Q: What does DFT (PBEsol) give for tetragonal ordered Hf0.5Zr0.5C [P4/mmm, tetragonal] (cell parameters taken from HfTiC2)?
A: The incompressibility is 374 GPa.

Task: estimate the PET-OMat-S+D3(BJ) (machine-learned potential) result for monoclinic Zr2TiSnS8 [C2/c, monoclinic].
Answer: incompressibility 46 GPa

Q: What does PET-MAD-S 1.6+D3(BJ) (machine-learned potential) give for rhombohedral MoAsBr [R3m, rhombohedral]?
A: The incompressibility is 58 GPa.

Task: estimate the PBE+D3(BJ) result for monoclinic Mg2CdCl6 [C2/m, monoclinic].
Answer: incompressibility 22 GPa

Task: estimate the SevenNet-l3i5 (machine-learned potential) result for tetragonal TiH2 (titanium hydride) [I4/mmm, tetragonal] (cell parameters taken from ZrH2).
Answer: incompressibility 57 GPa
In the lab, unstrained TiH2 (phase not stated) shows a bulk modulus of 142 GPa.

Task: estimate the DFT (PBEsol) result for Li3NbS4 [P-43m].
Answer: incompressibility 12 GPa

Task: estimate the MACE-MPA-0 (machine-learned potential) result for cubic ordered Si0.5Ge0.5 [F-43m, cubic] (cell parameters taken from SiSn).
Answer: incompressibility 25 GPa

Q: What does PBE+D3(BJ) give for rhombohedral CdSnPAs [R3m, rhombohedral]?
A: The incompressibility is 52 GPa.

Task: estimate the PET-MAD-S 1.6+D3(BJ) (machine-learned potential) result for epsilon-indium monoselenide.
Answer: incompressibility 29 GPa
In the lab, InSe (R3m) shows a bulk modulus of 34.6 GPa (the Reuss average, a lower bound, from the elastic constants).

Task: estimate the PET-OMAD-S (machine-learned potential) result for cubic PtSi (platinum silicide) [Pm-3m, cubic].
Answer: incompressibility 190 GPa

Task: estimate the DFT (PBE) result for wurtzite indium phosphide [P63mc, hexagonal].
Answer: incompressibility 59 GPa
As measured, InP (F-43m) has a bulk modulus of 71 GPa (from measured elastic constants).

Q: What does DFT (PBE) give for trigonal MgSiN2 (magnesium silicon nitride) [P3m1, trigonal]?
A: The incompressibility is 148 GPa.
When MgSiN2 (Pna21) is measured, the bulk modulus is 184 GPa (powder).

Task: estimate the DFT (PBEsol) result for tetragonal BaIn2 [P4/nmm, tetragonal].
Answer: incompressibility 28 GPa

Task: estimate the PET-OMAD-S+D3(BJ) (machine-learned potential) result for orthorhombic TaMo2ReS8 [Pmm2, orthorhombic].
Answer: incompressibility 77 GPa

Task: estimate the DFT (LDA) result for CdSe [Fm-3m].
Answer: incompressibility 79 GPa
Experimentally, CdSe (Fm-3m) has a bulk modulus of 74 GPa (6-coordinate, high-pressure phase).

Task: estimate the PET-OMAD-S (machine-learned potential) result for cubic WV2 [Fd-3m, cubic] (cell parameters taken from TaV2).
Answer: incompressibility 186 GPa

Q: What does PET-OMat-S (machine-learned potential) give for tetragonal Co3Pt2Pd3 [P4mm, tetragonal]?
A: The incompressibility is 171 GPa.

Q: What does CHGNet 0.3.0 (machine-learned potential) give for Co [Fm-3m]?
A: The incompressibility is 121 GPa.
As measured, Co (Fm-3m) has a bulk modulus of 187 GPa (fcc).

Q: What does PET-OMat-S (machine-learned potential) give for tetragonal TlInSe2 (thallium indium diselenide) [I4/mcm, tetragonal]?
A: The incompressibility is 22 GPa.

Q: What does MACE-MPA-0 (machine-learned potential) give for rhombohedral Sc2Ga2AlN5 [R3m, rhombohedral]?
A: The incompressibility is 213 GPa.

Q: What does PET-OMat-S (machine-learned potential) give for tetragonal ordered In0.5Al0.5Sb [P-4m2, tetragonal]?
A: The incompressibility is 43 GPa.

Task: estimate the DFT (PBEsol) result for Th5Sb3 [P63/mcm].
Answer: incompressibility 83 GPa

Task: estimate the PET-MAD-S 1.6 (machine-learned potential) result for orthorhombic TiNbSi4 [F222, orthorhombic].
Answer: incompressibility 147 GPa

Q: What does PET-MAD-S 1.6 (machine-learned potential) give for rhombohedral Cd2Hg5Se7 [R3m, rhombohedral]?
A: The incompressibility is 47 GPa.

Q: What does SevenNet-0 (machine-learned potential) give for monoclinic Ti2TaNbSe8 [C2/m, monoclinic]?
A: The incompressibility is 49 GPa.

Task: estimate the SevenNet-0 (machine-learned potential) result for tetragonal LaBiAl2O6 [P4/mmm, tetragonal].
Answer: incompressibility 198 GPa

Task: estimate the DFT (LDA) result for cubic WS3 (tungsten trisulfide) [Pm-3m, cubic].
Answer: incompressibility 110 GPa

Q: What does PET-OMAD-S (machine-learned potential) give for orthorhombic CsPbClI2 [Pmmm, orthorhombic]?
A: The incompressibility is 17 GPa.

Q: What does GFN1-xTB (tight binding) give for tetragonal ordered InP0.5As0.5 [P-4m2, tetragonal]?
A: The incompressibility is 60 GPa.

Task: estimate the DFT (PBE) result for rhombohedral Li3VTe3S [R3m, rhombohedral].
Answer: incompressibility 8 GPa

Task: estimate the MACE-MPA-0 (machine-learned potential) result for rhombohedral Cu2Zn3O5 [R3m, rhombohedral].
Answer: incompressibility 127 GPa

Q: What does PET-OMat-S (machine-learned potential) give for cubic Au3Ag [Pm-3m, cubic] (cell parameters taken from Au3Zn)?
A: The incompressibility is 151 GPa.